alpha-quartz SiO2, +2% biaxial (0001) strain at constant perpendicular cell length
functional: PBE+D3(BJ)
remark: doubtful
harmonic average of the effective mass of holes over crystal directions: 3.515 mₑ

bcc V, +0.5% (001) biaxial strain
functional: DFT (PBEsol)
basal-plane resistivity due to electron-phonon scattering at 300 K: 24.33 micro-ohm cm
phonon resistivity ρph parallel to c at T = 300 K: 24.01 micro-ohm cm
conduction-electron mean free path at 300 K: 1.598 nm
experiment: unstrained V (Im-3m): resistivity = 20.2 μΩ cm (300 K), resistivity = 19.7 μΩ cm (293 K)

B2PSb in R3m, no. 160, -1.5% [0001] uniaxial strain
functional: r²SCAN+D4
volume per atom: 15 Å³ per atom

MgCd2S3 in P3m1, no. 156
functional: HSE06@PBE
calculated energy gap: 2.5 eV

Y2AlN3 in P-3m1, no. 164
functional: DFT (PBEsol)
single-crystal elastic constant C33: 378.2 GPa
single-crystal elastic constant C44: 109.2 GPa
Poisson's ratio from the Hill-averaged bulk and shear moduli: 0.279
longitudinal sound velocity vl (polycrystalline): 7.541 km/s
isotropic aggregate VS: 4.177 km/s
Debye temperature from elastic constants: 600.1 K

zinc-blende ZnS
functional: PW91
volume per atom: 21 Å³ per atom
experiment: volume = 19.78 Å³/atom (diffraction)

YAg2 in I4/mmm, no. 139
functional: PET-OMAD-S (machine-learned potential)
single-crystal elastic constant C44: 37.77 GPa
Poisson's ratio from the Hill-averaged bulk and shear moduli: 0.321

CuRu3Al2 in P-3m1
functional: r2SCAN meta-GGA
E_form: -0.3 eV atom⁻¹

D022 TaGa3, in the TaAl3 lattice
functional: DFT (PBEsol)
basal-plane resistivity due to electron-phonon scattering at 300 K: 32.37 micro-ohm cm
phonon resistivity ρph parallel to c at T = 300 K: 39.23 micro-ohm cm
total EPC strength λ: 0.216
conduction-electron mean free path at 300 K: 12.96 nm

TiS in P6_3/mmc, no. 194
functional: r2SCAN meta-GGA
calculated energy gap: 0.0 eV

InB2N2P in I-4m2, no. 119
functional: MACE-MPA-0 (machine-learned potential)
remark: doubtful: it relaxed to a cell whose proportions differ from the given one's by over 8%
single-crystal elastic constant C44: 74.74 GPa
Poisson's ratio from the Hill-averaged bulk and shear moduli: 0.341
HV (empirical estimate): 8.795 GPa
longitudinal sound velocity vl (polycrystalline): 6.875 km/s
isotropic aggregate VS: 3.381 km/s
Debye temperature from elastic constants: 514.3 K

GaAlAs2 in I-42d, no. 122, in the GaAlP2 lattice
functional: DFT (PBEsol)
remark: doubtful
conduction-band effective mass: 0.30 mₑ

LuPt3 in Pm-3m, no. 221, in the ScPt3 lattice
functional: DFT (PBEsol)
mean distance to the closest neighbouring atom: 2.795 Å
average nearest-neighbor distance at the 12-coordinate Lu site: 2.795 Å

CoGa in Pm-3m, no. 221, in the RuGa lattice
functional: DFT-LDA
near-Fermi-level density of states (DOS, window half-width ≈ 0.2 eV): 0.723 states/eV per atom
mean magnitude of the group velocity on the Fermi surface: 2.344 10⁵ m/s
maximum spin magnetic moment on a single atom: 0.001 μ_B

CdZnSe2 in P-4m2, no. 115
functional: DFT (PBEsol)
volume per atom: 25 Å³ per atom

W3Mo in P4_2/mmc, no. 131
functional: DFT (PBEsol)
length of lattice vector a: 5.040 Å
c-axis lattice parameter: 4.995 Å
ρ_calc: 16.95 g cm⁻³
mean distance to the closest neighbouring atom: 2.583 Å

CsK2Sb in Fm-3m, no. 225, under an applied pressure of 4.5 GPa
functional: DFT (PBEsol)
length of lattice vector a: 7.998 Å
ρ_calc: 4.322 g cm⁻³
mean distance to the closest neighbouring atom: 3.463 Å
shortest K–X distance (X in the first shell): 3.463 Å
first-shell K bond distance (max.): 3.463 Å
relative volume change: -18.26 %
experiment: CsK2Sb (DO3 type, cubic, Fm-3m) at ambient pressure: a = 8.61 Å

InAl2Sb2As in I-4m2, no. 119
functional: DFT (PBEsol)
harmonic average of the effective mass of holes over crystal directions: 0.092 mₑ
modulus of rigidity (Hill average): 27.39 GPa
polycrystalline Young's modulus (Hill): 70.40 GPa
single-crystal elastic constant C11: 97.76 GPa
single-crystal elastic constant C12: 25.59 GPa

B1 HfC, under an applied pressure of 4 GPa
functional: PBE+SOC
volume per atom: 12 Å³ per atom

TaTiC2 in P4/mmm, no. 123
functional: PET-OMAD-S (machine-learned potential)
modulus of rigidity (Hill average): 171.0 GPa
polycrystalline Young's modulus (Hill): 423.9 GPa
maximum phonon frequency at Γ (simulation cell): 658.5 cm-1
excess enthalpy over a mechanical mixture of Fm-3m TaC and Fm-3m TiC: -78.19 meV atom⁻¹
Poisson's ratio from the Hill-averaged bulk and shear moduli: 0.239
longitudinal sound velocity vl (polycrystalline): 7.046 km/s

Al4P3As in R3m, no. 160
functional: DFT (PBE)
single-crystal elastic constant C13: 38.25 GPa
single-crystal elastic constant C33: 157.9 GPa
single-crystal elastic constant C44: 40.85 GPa
Poisson's ratio from the Hill-averaged bulk and shear moduli: 0.253
HV (empirical estimate): 6.982 GPa
longitudinal sound velocity vl (polycrystalline): 7.253 km/s

Mg3N in P6_322, no. 182
functional: DFT (PBEsol)
near-Fermi-level density of states (DOS, window half-width ≈ 0.2 eV): 0.414 states/eV per atom

T2-MgAl2C2, -1% [11-20] uniaxial strain
functional: DFT (PBEsol)
volume per atom: 11 Å³ per atom
experiment: unstrained MgAl2C2 (P-3m1): volume = 11.49 Å³/atom (298 K, diffraction)

CaO, +2.4% (001) biaxial strain
functional: PET-MAD-S 1.6 (machine-learned potential)
volume per atom: 14 Å³ per atom
experiment: unstrained CaO (Fm-3m): volume = 13.92 Å³/atom (298 K, diffraction)

CdCl2-type CdBr2
functional: HSE06@PBE
calculated energy gap: 3.8 eV
experiment: band gap = 4.5 eV

Zr2Si in I4/mcm
functional: r2SCAN meta-GGA
E_form: -0.8 eV atom⁻¹
experiment: formation enthalpy = -210 kJ/mol (298 K)

2H-SnS2 in P-3m1, no. 164, under an applied pressure of 0.5 GPa
functional: PBE+D3
volume per atom: 23 Å³ per atom

wurtzite BP, +2.4% (11-20) biaxial strain
functional: SCAN
remark: doubtful
conduction-band effective mass: 0.35 mₑ
experiment: unstrained BP (zincblende, F-43m): electron mass = 0.67 m_e (300 K)

xenotime YPO4 in I4_1/amd, no. 141
functional: DFT (PBE)
volume per atom: 12 Å³ per atom
experiment: volume = 11.90 Å³/atom (diffraction)

AgCNi3 in Pm-3m, on the lattice of MgCNi3
functional: DFT (PBEsol)
near-Fermi-level density of states (DOS, window half-width ≈ 0.2 eV): 0.911 states/eV per atom
spin polarisation in the vicinity of the Fermi level: 9.98 %
maximum spin magnetic moment on a single atom: 0.151 μ_B

Nb3Sb in Pm-3n, no. 223
functional: r2SCAN meta-GGA
length of lattice vector a: 5.281 Å
ρ_calc: 9.033 g cm⁻³
mean distance to the closest neighbouring atom: 2.718 Å
experiment: a = 5.262 Å (A15), density = 8.83 g/cm³ (β-W)

MgZn2S3 in I-4m2
functional: DFT-LDA
calculated energy gap: 2.3 eV